First-principles data

LaZn₃ (No. 194), cell parameters taken from LaAl₃ by optB88-vdW => calculated band-gap energy 0.00 eV
Al₃As₂Sb (No. 156), at 2 gigapascals by r2SCAN => a-axis lattice constant 4.081 Å, unit-cell parameter c 20.23 Å, ρ 4.013 g/cm³, mean nearest-neighbour (NN) spacing 2.483 Å, minimum distance from Sb to its nearest neighbors 2.572 Å, d_max from Sb to its first coordination shell 2.644 Å
ordered Si₀.₅Ge₀.₅ (No. 186), (101̄0) in-plane biaxial strain of +1%, no out-of-plane cell relaxation by GFN1-xTB (tight binding) (remark: without LO-TO splitting) => top zone-centre optical mode 323 cm^-1; vs measured: Si0.5Ge0.5 (diamond-type random alloy, Fd-3m): highest zone-centre phonon = 490 cm⁻¹ (film, 300 K, Raman scattering)
BeCd2Zn3Te6 (P3m1) by GLLB-SC => hole eff. mass (directional harmonic avg.) 0.315 m_e
LaYSe₃ (No. 62) by DD-RSH-CAM => calculated band-gap energy 2.98 eV
Ni₅SiAs (No. 123), -0.5% uniaxial deformation along [001] by HSE03 => density of states within about 0.2 eV of the Fermi energy 0.443 states/eV per atom, strain energy 0.113 meV per atom, uniaxial stress (tension positive) -0.517 GPa
Ba2AgP (R3m) by r2SCAN => ΔHf -0.78 eV/atom
Ca₃GaAsO₃ (No. 194) by M11-L => conduction-band effective mass 0.30 m_e
MgPt₃O₈ (No. 166) by BEEF-vdW => lowest zone-centre optic mode frequency (negative when imaginary) 131.2 cm^-1
MoZn₈ (No. 139), cell parameters taken from MoPd₈ by r2SCAN (remark: without LO-TO splitting) => top zone-centre optical mode 176 cm^-1
Sc₃In₂AlN₆ (No. 10) by r2SCAN => K0 207 GPa
Sr₂CaSnTe₄ (No. 10) by PET-OMat-S (machine-learned potential) => ΔHf -1.34 eV/atom
PtCu₂Al₂ (No. 156) by PBEsol => density of states within about 0.2 eV of the Fermi energy 0.317 states/eV per atom, G_VRH 57.17 GPa, E_VRH 150.9 GPa, C11 217.7 GPa, C12 111.7 GPa, C13 77.45 GPa
ordered Pb₂SnSe₀.₅Te₂.₅ (No. 156) by r2SCAN => volume 33.1 A^3/atom
ZnGeN2 (I-42d) by WC => calculated band-gap energy 1.61 eV; vs measured: ZnGeN2 (orthorhombic, Pna21): band gap = 3.3 eV (direct)
Ir₂SOCl₂ (No. 6) by HSE06+D3 => calculated band-gap energy 2.40 eV